DFT results

Q: What does HSE give for BeSiAs2 (Pmc21)?
A: The calculated energy gap is 1.20 eV.

Task: estimate the HSE result for Ti4Pd3CaO12 (Im-3).
Answer: calculated energy gap 2.14 eV

Q: What does r²SCAN give for Li2V2Mo3S10 (Cmcm)?
A: The calculated energy gap is 0.95 eV.

Q: What does HSE give for Ta2O5 (Pmmn)?
A: The calculated energy gap is 3.78 eV.
When Ta2O5 (Amm2) is measured, the band gap is 4.0 eV (powder, diffuse reflectance).

Q: What does HSE give for GdSiPN4 (I-4)?
A: The calculated energy gap is 5.00 eV.

Q: What does HSE give for half-Heusler TiPtSn (F-43m)?
A: The calculated energy gap is 1.33 eV.

Task: estimate the r²SCANh result for Zn15CaS16 (P3m1).
Answer: calculated energy gap 3.37 eV

Q: What does r²SCAN give for Ga15Si2N15 (R3m)?
A: The calculated energy gap is 0.94 eV.

Task: estimate the PBE0 result for γ-Ca2SiO4 (Pnma).
Answer: calculated energy gap 6.67 eV

Task: estimate the HSE result for V6CrMg2O12 (Cc).
Answer: calculated energy gap 2.12 eV

Q: What does HSE give for TlTmHfSe4 (P-1) (remark: 4f levels left out)?
A: The calculated energy gap is 1.61 eV.

Task: estimate the HSE result for MnPd15S16 (I-4).
Answer: calculated energy gap 0.35 eV